DFT results

compound	space group	system	method	remark	result	experimental value
HfZr3C3N	R3m	-0.8% biaxial strain in the (11-20) plane	DFT (PBEsol)	-	electronic density of states near the Fermi level (within about 0.2 eV) 0.156 states/eV per atom; strain energy Es 2.850 meV per atom; mean in-plane stress σ∥ (positive = tensile) -4.497 GPa	-
monoclinic HfTi3Si2Ge2	Pm	under 1.5 GPa pressure	DFT-LDA	-	electronic density of states near the Fermi level (within about 0.2 eV) 0.276 states/eV per atom	-
Mn2NiCuSb2	R3m	-0.8% uniaxial strain along [0001]	DFT (PBEsol)	-	electronic density of states near the Fermi level (within about 0.2 eV) 0.395 states/eV per atom; spin polarisation in the vicinity of the Fermi level -5.20 %; largest local magnetic moment (spin contribution) 3.842 μ_B; strain energy Es 0.505 meV per atom; stress along the uniaxial loading direction (positive for tension) -1.088 GPa	-
VS2	-	2D sheet	DFT (PBE)	doubtful	electronic density of states near the Fermi level (within about 0.2 eV) 0.526 states/eV per atom; spin polarisation in the vicinity of the Fermi level -2.68 %; largest local magnetic moment (spin contribution) 0.517 μ_B	-
face-centered cubic Co	-	+1.2% equibiaxial strain in (001)	DFT (PBE)	-	electronic density of states near the Fermi level (within about 0.2 eV) 1.194 states/eV per atom; ⟨vF⟩ 3.684 10⁵ m/s; spin polarisation in the vicinity of the Fermi level -73.82 %; largest local magnetic moment (spin contribution) 1.742 μ_B; strain energy Es 2.400 meV per atom; mean in-plane stress σ∥ (positive = tensile) 2.932 GPa	Co (cubic close-packed (fcc), nanocrystalline, Fm-3m): ordered moment = 1.8 μB (film, 21.6 nm, for Co, 300 K, SQUID magnetometry)
tetragonal Cs2AuYI6	P4/mmm	-	DFT (PBEsol)	doubtful	electronic density of states near the Fermi level (within about 0.2 eV) 0.073 states/eV per atom	-
CaMgHfGe2	Cmmm	+2% biaxial strain in the (001) plane, other dimensions held	r2SCAN meta-GGA	-	electronic density of states near the Fermi level (within about 0.2 eV) 0.241 states/eV per atom	-
tetragonal FeSe	P4/nmm	-	rev-vdW-DF2	doubtful	electronic density of states near the Fermi level (within about 0.2 eV) 0.752 states/eV per atom; ⟨vF⟩ 2.485 10⁵ m/s	-
HfRhSi	P-62m	-	LAK	-	electronic density of states near the Fermi level (within about 0.2 eV) 0.503 states/eV per atom	-
hexagonal WP	P-6m2	-3% equibiaxial strain in (0001)	TPSS	-	electronic density of states near the Fermi level (within about 0.2 eV) 0.346 states/eV per atom; ⟨vF⟩ 7.505 10⁵ m/s	-
orthorhombic NbTi3Si2Ge2	Pmmm	under uniaxial strain of +1% in the [001] direction	DFT (PBEsol)	-	electronic density of states near the Fermi level (within about 0.2 eV) 0.625 states/eV per atom; strain energy Es 0.611 meV per atom; stress along the uniaxial loading direction (positive for tension) 1.272 GPa	-
orthorhombic TiTaSi4	F222	+4.5% [100] uniaxial strain, lateral dimensions fixed	DFT (PBEsol)	-	electronic density of states near the Fermi level (within about 0.2 eV) 0.263 states/eV per atom; strain energy Es 30.70 meV per atom; stress along the uniaxial loading direction (positive for tension) 14.69 GPa	-
tetragonal SrMnIn2	P4/nmm	-	DFT (PBEsol)	-	electronic density of states near the Fermi level (within about 0.2 eV) 0.855 states/eV per atom; largest local magnetic moment (spin contribution) 3.546 μ_B	-
orthorhombic TiNbO4	Cmmm	-	LAK	-	electronic density of states near the Fermi level (within about 0.2 eV) 0.561 states/eV per atom	-
cubic FePt	Pm-3m	-	rev-vdW-DF2	not the ground state	electronic density of states near the Fermi level (within about 0.2 eV) 1.390 states/eV per atom; ⟨vF⟩ 3.048 10⁵ m/s; spin polarisation in the vicinity of the Fermi level -82.53 %; largest local magnetic moment (spin contribution) 2.959 μ_B	FePt (chemically ordered): ordered moment = 2.8 μB (for Fe, neutron diffraction)
tetragonal HfTiN2	P4/mmm	-	DFT (PBE)	-	electronic density of states near the Fermi level (within about 0.2 eV) 0.403 states/eV per atom; ⟨vF⟩ 7.414 10⁵ m/s	-
TiRu3Al6	Amm2	at 5 GPa	r2SCAN meta-GGA	-	electronic density of states near the Fermi level (within about 0.2 eV) 0.336 states/eV per atom	-
SnGe3	R3m	+0.5% biaxial strain in the (0001) plane	vdW-DF-C09	-	electronic density of states near the Fermi level (within about 0.2 eV) 0.058 states/eV per atom	-
cubic RuSi	Fm-3m	under 4.5 GPa pressure	DFT (PBE)	doubtful	electronic density of states near the Fermi level (within about 0.2 eV) 0.266 states/eV per atom; ⟨vF⟩ 3.263 10⁵ m/s	-
CsCl-type NiSi	-	-	r2SCAN meta-GGA	-	electronic density of states near the Fermi level (within about 0.2 eV) 0.230 states/eV per atom; ⟨vF⟩ 7.309 10⁵ m/s	-
orthorhombic BaSrRu2O6	Imm2	under uniaxial strain of +3% in the [010] direction	DFT (PBEsol)	-	electronic density of states near the Fermi level (within about 0.2 eV) 0.544 states/eV per atom; spin polarisation in the vicinity of the Fermi level -12.42 %; largest local magnetic moment (spin contribution) 1.113 μ_B; strain energy Es 7.964 meV per atom; stress along the uniaxial loading direction (positive for tension) 6.473 GPa	-
SiTa	P63/mmc	-	optB86b-vdW	-	electronic density of states near the Fermi level (within about 0.2 eV) 0.480 states/eV per atom; ⟨vF⟩ 5.193 10⁵ m/s	-
rhombohedral InAl	R-3m	-	PW91	-	electronic density of states near the Fermi level (within about 0.2 eV) 0.453 states/eV per atom	-
rhombohedral AgGaOTe	R3m	-	r2SCAN meta-GGA	-	electronic density of states near the Fermi level (within about 0.2 eV) 0.293 states/eV per atom	-
tetragonal SrCaRu2O6	I-42m	under uniaxial strain of +1% in the [100] direction	r2SCAN meta-GGA	-	electronic density of states near the Fermi level (within about 0.2 eV) 0.779 states/eV per atom; strain energy Es 0.426 meV per atom; stress along the uniaxial loading direction (positive for tension) 1.440 GPa	-
trigonal GaAlBi2	P3m1	+3% equibiaxial strain in (0001)	WC	-	electronic density of states near the Fermi level (within about 0.2 eV) 0.065 states/eV per atom	-
WC-type NbN	P-6m2	at 2.5 GPa	DFT (PBEsol)	-	electronic density of states near the Fermi level (within about 0.2 eV) 0.117 states/eV per atom	-
orthorhombic InB2Sb3	Fmm2	-	r2SCAN meta-GGA	-	electronic density of states near the Fermi level (within about 0.2 eV) 0.146 states/eV per atom	-
monoclinic PdPtNi2Si4	Pm	under uniaxial strain of +4.5% in the [010] direction	DFT (PBEsol)	-	electronic density of states near the Fermi level (within about 0.2 eV) 0.242 states/eV per atom; strain energy Es 8.738 meV per atom; stress along the uniaxial loading direction (positive for tension) 5.072 GPa	-
orthorhombic CoNiAl2	Pmc21	-	DFT (PBE)	-	electronic density of states near the Fermi level (within about 0.2 eV) 0.653 states/eV per atom	-
PbSiGe2	Pmm2	+4.5% shear strain between [100] and [001]	DFT (PBEsol)	-	electronic density of states near the Fermi level (within about 0.2 eV) 0.094 states/eV per atom; strain energy Es 6.473 meV per atom; shear stress 1.750 GPa	-
orthorhombic Na2Mg2GeSe	Pmm2	-	PW91	-	electronic density of states near the Fermi level (within about 0.2 eV) 0.181 states/eV per atom	-